DFT results

Q: What does DFT (r2SCAN) give for AlInGa2As3Sb (Amm2) (+4.5% biaxial strain in the (001) plane, other dimensions held)?
A: The mean distance to the nearest neighbour is 2.608 Å, the shortest distance from In to its first shell of neighbours is 2.663 Å and the longest distance from In to its first shell of neighbours is 2.770 Å.

Task: estimate the mBEEF result for MgAs2 (I4122, No. 98) (at 3 GPa).
Answer: calculated band gap 1.49 eV

Q: What does DFT (r2SCAN) give for VRhSn (F-43m, No. 216) (on the lattice of TaRhSn) (remark: without LO-TO splitting)?
A: The highest zone-center phonon is 197 cm⁻¹.

Task: estimate the DFT (r2SCAN) result for NaLi2AgI4 (I-42m, No. 121) (-3% uniaxial strain along [110]).
Answer: static dielectric constant 5.0

Q: What does DFT (PBEsol) give for Hf2Ta3N4 (P-3m1, No. 164)?
A: The formation energy is -1.38 eV per atom.

Q: What does HSE12s+SOC give for InAl3N3As (R3m, No. 160) (+0.75% biaxial strain in the (0001) plane)?
A: The volume is 14.3 Å³ per atom.

Task: estimate the DFT (r2SCAN) result for CsKCd2As2 (P4mm) (remark: without LO-TO splitting).
Answer: highest zone-center phonon 173 cm⁻¹

Q: What does hybrid DFT (HSE06) give for Rb2Ga2SeTe3 (C2)?
A: The calculated band gap is 2.25 eV.

Task: estimate the DFT (PBEsol) result for AlTaO4 (F-43m).
Answer: volume 23.7 Å³ per atom
As measured, AlTaO4 (C2/m) has a volume of 11.73 Å³/atom (diffraction).

Task: estimate the PET-OMat-S (machine-learned potential) result for Cu2CdSnS2Se2 (Fmm2, No. 42).
Answer: formation energy -0.39 eV per atom

Task: estimate the PET-OMat-S+D3(BJ) (machine-learned potential) result for Cd3Ga3Te2SeI3 (P31m, No. 157).
Answer: lowest optical phonon at the zone centre (negative if imaginary) 33.25 cm⁻¹

Q: What does MACE-MPA-0 (machine-learned potential) give for TlSb2O4Br (P4/mmm)?
A: The formation energy is -1.19 eV per atom.

Task: estimate the PET-MAD-S 1.6 (machine-learned potential) result for fluorite CdF2 (Fm-3m, No. 225) (-2.25% uniaxial strain along [111], other dimensions held).
Answer: energy relative to the unstrained cell 3.276 meV/atom and uniaxial stress, positive in tension -3.680 GPa

Task: estimate the DFT (PBEsol) result for In2Ga3BN6 (Pmm2, No. 25).
Answer: hole mass (harmonic mean over directions) 0.315 m_e

Task: estimate the DFT (PBEsol) result for Cd2Sn2SeTe3 (R3m, No. 160) (on the lattice of Pb2Sn2SeTe3).
Answer: mean distance to the nearest neighbour 2.992 Å and mean distance from the Cd site to its 6 nearest neighbours 3.099 Å

Task: estimate the sX-LDA result for ordered In0.5Ga0.5S (I4/mcm, No. 140).
Answer: density of states within about 0.2 eV of the Fermi level 0.054 states/eV per atom

Q: What does N12 give for NaCaBN2 (I-4m2, No. 119)?
A: The static dielectric constant is 5.8.

Q: What does HISS give for MgCd5S2Te4 (P3m1, No. 156) (at 3 GPa)?
A: The calculated smallest direct gap is 1.468 eV.

Q: What does DFT (r2SCAN) give for Zr2TiRh3 (P4/mmm, No. 123)?
A: The resistivity times mean free path, ρλ (along c) is 23.15 10⁻¹⁶ Ω m².

Task: estimate the DFT (PBEsol) result for Pd2Cl5F3 (Cm, No. 8) (-3.6% biaxial strain in the (001) plane).
Answer: volume 18.1 Å³ per atom

Task: estimate the HSE06+D3(BJ) result for NbTaS3Te (P3m1, No. 156).
Answer: lowest optical phonon at the zone centre (negative if imaginary) 14.31 cm⁻¹

Q: What does HSE12 give for YNiGa2 (R-3m, No. 166)?
A: The volume is 18.1 Å³ per atom.
In the lab, YNiGa2 (Cmcm) shows a volume of 17.18 Å³/atom (diffraction).

Task: estimate the vdW-DF-C09 result for LaFBrI (R3m).
Answer: elastic constant C13 12.92 GPa, elastic constant C33 30.46 GPa, elastic constant C44 7.78 GPa and Poisson's ratio (Hill average) 0.294

Task: estimate the OFR2 result for GaBP2 (R3m, No. 160) (-1.5% uniaxial strain along [1-100]).
Answer: calculated band gap 0.31 eV

Task: estimate the DFT (PBEsol) result for Zn2GeSiSb3As (P1, No. 1).
Answer: shear modulus (Hill average) 31.92 GPa, Young's modulus (Hill average) 80.82 GPa, highest zone-centre vibration of the computed cell 349.1 cm⁻¹, energy of mixing from Zn2GeSiAs4 and Zn2GeSiSb4 in the I-4 structure 11.93 meV/atom, Poisson's ratio (Hill average) 0.266 and longitudinal speed of sound in a polycrystal 4.324 km/s

Task: estimate the hybrid DFT (HSE06) result for Cs2SnH6 (Fm-3m, No. 225) (remark: doubtful: it includes the strain energy of another functional's geometry).
Answer: formation energy -0.05 eV per atom

Task: estimate the DFT-LDA result for GeTe (P3m1, No. 156).
Answer: density of states within about 0.2 eV of the Fermi level 0.168 states/eV per atom and mean Fermi velocity 6.487 10⁵ m/s

Task: estimate the hybrid DFT (HSE06) result for HfMg5 (P2/m, No. 10).
Answer: calculated band gap 0.00 eV

Task: estimate the DFT (r2SCAN) result for Fe3CoPd2 (P4/mmm) (on the lattice of Fe3CoNi2).
Answer: calculated band gap 0.00 eV

Q: What does DFT (PBEsol) give for GeHfO4 (P21/c, No. 14)?
A: The hole mass (harmonic mean over directions) is 1.887 m_e, the shear modulus (Hill average) is 110.4 GPa, the Young's modulus (Hill average) is 283.8 GPa, the Poisson's ratio (Hill average) is 0.285 and the longitudinal speed of sound in a polycrystal is 6.775 km/s.

Task: estimate the PET-OMat-S (machine-learned potential) result for K3Ag3Sb2 (R-3m).
Answer: elastic constant C44 8.37 GPa, Poisson's ratio (Hill average) 0.325, longitudinal speed of sound in a polycrystal 2.578 km/s, transverse speed of sound in a polycrystal 1.313 km/s and elastic Debye temperature 137.6 K

Q: What does GAM give for BaRaSe2 (Pmmn, No. 59) (2 + 2 superlattice) (remark: doubtful)?
A: The electron effective mass is 0.46 electron masses.